| Crystal | Symmetry | Case | lab value | Theory | V/N [Å3/atom] |
|---|---|---|---|---|---|
| MnFeCo6 | Fm-3m | - | - | MEAM (force field) | 11.2 |
| Pb2TiSnO6 | Pmm2 | (100) in-plane biaxial strain of -1% | - | DFT (PBEsol) | 13.0 |
| Mg10AlAs | Amm2 | +2.4% uniaxial strain along [010] | - | DFT (PBEsol) | 21.4 |
| WC-type NbN | P-6m2 | - | volume 10.44 Å³/atom (diffraction) | r2SCAN meta-GGA | 10.9 |